Simulation summary

PET-OMat-S (machine-learned potential) predicts that D022 vanadium trialuminide has a formation energy per atom of -0.28 eV/atom. In the lab, it shows a formation enthalpy of -111 kJ/mol, or -0.288 eV per atom (at 298 K, by calorimetry).

r2SCAN predicts that RhLuNaSb (space group F-43m, cubic) (remark: doubtful: the gap is so narrow that the bands may be crossed or inverted) has a calculated band gap E_g of 0.13 eV.

optB88-vdW predicts that Tl2InBi3 (space group P4/mmm) has a calculated band gap E_g of 0.00 eV.

r2SCAN predicts that C5RuSe5 (space group C2/c, monoclinic) has a calculated band gap E_g of 1.26 eV.

r2SCAN predicts that CSi5 (space group C222) (+3% biaxial strain in the (010) plane) has a unit-cell parameter a of 5.212 angstrom, a unit-cell parameter b of 14.81 angstrom, a unit-cell edge length c of 5.270 angstrom, a density ρ of 2.490 g cm⁻³, a mean nearest-neighbour distance of 2.130 angstrom and a minimum distance from Si to its nearest neighbors of 2.023 angstrom.

MACE-MPA-0 (machine-learned potential) predicts that MgCdHg2Te4 (space group P3m1) has a lowest zone-center optical phonon frequency (negative if imaginary) of 13.02 cm^-1.

vdW-DF2 gives In2Ba3O6 (space group I4/mmm, tetragonal) (-2.4% biaxial strain in the (001) plane) an imaginary refractive index (589 nm) of 0.149, a real refractive index (193 nm) of 1.833 and an imaginary refractive index (193 nm) of 1.075.

PBEsol predicts that ZrSiO4 (space group I41/amd) (-1% biaxial strain in the (110) plane) has a V/N of 10.8 A^3/atom. Experimentally, unstrained ZrSiO4 (I41/amd) has a volume of 10.94 Å³/atom (diffraction).

PBEsol gives KAg2PSe4 (space group I222) (on the lattice of KAu2PSe4) a hole effective mass m_h* harmonically averaged over directions of 0.349 m_0.

PBEsol gives FeLuSi (space group P-62m, hexagonal) a Poisson's ratio (Voigt–Reuss–Hill average) of 0.263, an aggregate compressional wave velocity V_P of 4.479 km s⁻¹, an isotropic aggregate V_S of 2.539 km s⁻¹ and a Debye temperature from elastic constants of 334.8 K.

LDA gives Zn2WZr5 (space group I4/mmm, tetragonal) (-3% biaxial strain in the (110) plane) a density of states within about 0.2 eV of the Fermi energy of 1.123 states/eV per atom.

HSE06 gives Ni2La3 (space group I4/mmm, tetragonal) (remark: without LO-TO splitting) a highest Γ-point phonon frequency of 118 cm^-1.

r2SCAN predicts that Cu2SrBaO8 (space group P1, triclinic) (remark: doubtful) has a hole effective mass m_h* harmonically averaged over directions of 2.815 m_0.

PET-OMat-S (machine-learned potential) predicts that Fe6O (space group P-31m, trigonal) (remark: doubtful: the cell is unstable against strain in DFT) has a Hill-averaged shear modulus G_H of 17.55 GPa, a VRH Young's modulus of 48.52 GPa, a stiffness matrix element C11 of 93.96 GPa, a stiffness matrix element C12 of 75.16 GPa, a stiffness matrix element C13 of 34.59 GPa and a stiffness matrix element C33 of 142.1 GPa.

PBEsol predicts that CoOsZr2 (space group R-3m, rhombohedral) (+3% biaxial strain in the (110) plane) (remark: not the ground state) has a unit-cell edge length c of 10.98 angstrom, a density ρ of 10.57 g cm⁻³, a mean nearest-neighbour distance of 2.742 angstrom, a minimum distance from Os to its nearest neighbors of 2.754 angstrom, a maximum distance from Os to its first-shell neighbors of 2.855 angstrom and an out-of-plane strain ε_⊥ for the (110) orientation of -3.086 %.

r2SCAN+D4 predicts that C6Cl2N2S4 (space group P21/c, monoclinic) (at 2 GPa) has an electron band mass of 1.18 m_0.

PBEsol gives Pt2UGe2 (space group I4/mmm, tetragonal) a density of states within about 0.4 eV of the Fermi energy of 1.611 states/eV per atom and a largest on-site spin moment of 2.131 Bohr magnetons.

BEEF-vdW predicts that Sn2CoCa (space group P4/nmm, tetragonal) (at 6 GPa) has a density of states within about 0.2 eV of the Fermi energy of 0.751 states/eV per atom.

PBEsol predicts that PtZrSi (space group Pnma, orthorhombic) (+2% uniaxial strain along [001], other dimensions held) has a calculated band gap E_g of 0.00 eV.

PBEsol predicts that B20 RuGe (space group P213) has a V/N of 14.1 A^3/atom.

r2SCAN gives B5P2NSb2 (space group R3m, rhombohedral) a formation energy per atom of 0.27 eV/atom.

PET-OMat-S (machine-learned potential) predicts that AlNiF6 (space group R-3, rhombohedral) has a Hill-averaged shear modulus G_H of 53.38 GPa, a VRH Young's modulus of 118.3 GPa, a stiffness matrix element C11 of 104.1 GPa, a stiffness matrix element C12 of -12.28 GPa, a stiffness matrix element C13 of 40.59 GPa and a stiffness matrix element C33 of 149.3 GPa.

r2SCAN gives ordered SnAs0.25P0.75 (space group Pm-3m, cubic) a V/N of 22.0 A^3/atom.

MACE-MPA-0 (machine-learned potential) predicts that CuNiLa2Si4 (space group Amm2, orthorhombic) (-1.2% biaxial strain in the (001) plane) has a strain energy E_s of 2.517 meV/atom and a mean in-plane stress σ_∥ (positive = tensile) of -1.843 GPa.